crystal & symmetry & system & theory & remark & result & measured \\
\hline
alpha-tantalum metal & - & - & rev-vdW-DF2 & - & incompressibility 198 GPa & bulk modulus = 200 GPa \\
FeSe & P63mc & (10-10) surface, 13.5 Å film & GGA-PBE & not the ground state & calculated band gap 0.0 eV & - \\
monoclinic Ge3 N8 Si3 & Cc & Al_Ge (site 1 of 3), on 1 of 6 sublattice sites & PET-OMat-S (machine-learned potential) & - & substitution energy -1.8 eV & - \\
hexagonal In2 S1 Se1 & P63mc & - & PBE+D3(BJ) & - & harmonic mean of the directional hole effective masses 0.202 mₑ; isotropic shear modulus μ (Hill approximation) 14.82 GPa; Young's modulus (Voigt–Reuss–Hill average) 37.84 GPa; C11 67.60 GPa; C12 22.14 GPa & - \\
willemite-II silicon nitride & - & - & GGA-PBEsol & - & calculated largest energy gap near the Fermi level 3.947 eV; calculated energy separation between the highest filled and lowest empty states 3.947 eV & Si3N4 (amorphous): band gap = 5.0 eV (stoichiometric) \\
monoclinic Hf1 Pt1 S4 & C2/m & 2D sheet, layer count 2 & r2SCAN+D3(BJ) & - & CBM depth below vacuum 5.3 eV & - \\
Ca2AsH & P4/mmm & neutral H vacancy, 32-atom cell, from the pure elements & PBEsol+D3(BJ) & doubtful: it includes the strain energy of another functional's geometry & ΔEf 1.9 eV & - \\
Al4As3Sb & Cm & (010) surface, 10.4 Å film & HSE06@PBE & - & calculated Eg^dir 1.592 eV & - \\
(0001)-oriented trigonal tellurium surface & P3121 & film thickness 8.0 Å & GGA-PBEsol & - & WF 5.0 eV & Te (P3121): work function = 4.65 eV (photoelectric) \\
(110)-oriented β-mercuric sulfide surface & F-43m & film thickness 12.5 Å & GGA-PBEsol & - & calculated band gap 0.4 eV & HgS (F-43m): optical gap = 0.54 eV (film, absorption edge from transmission and reflection) \\
tetragonal Ni3 Pt1 & P4/mmm & - & PET-OMat-S (machine-learned potential) & - & atomic volume 12 Å^3/atom & - \\
cuprite (dicopper oxide) & - & - & r²SCAN & - & polycrystalline P-wave velocity 4.697 km/s; transverse elastic wave velocity in the polycrystal 1.089 km/s; Debye temperature from elastic wave velocities 158.5 K & longitudinal speed of sound = 4.5 km/s (single crystal), Debye temperature = 188 K (cuprite, 298 K) \\
Sc2GaN3 & P-3m1 & Cd substituting for Ga, 1 in 4 & GGA-PBEsol & - & a 3.163 Å; c lattice constant 7.552 Å; average bond length at the dopant site (6 nearest neighbors) 2.290 Å; per-atom volume change ΔV/V0 2.936 % & - \\
(001)-oriented monoclinic lithium carbonate surface & - & film thickness 11.2 Å & GGA-PBE & - & calculated band gap 5.0 eV & bulk Li2CO3 (C2/c): optical gap = 7.5 eV (roughly, between 7.1 and 7.6 eV by the onset's assumed shape, at 295 K, by reflection electron energy loss spectroscopy) \\
(010)-oriented orthorhombic Mn3 S2 Se1 surface & Immm & film thickness 4.9 Å & DFT-LDA & - & total magnetic moment per atom 1.9 Bohr magnetons per atom & - \\
cubic Eu1 Pb3 Te4 & Pm-3m & - & r²SCAN & - & calculated energy separation between the highest filled and lowest empty states 0.033 eV & - \\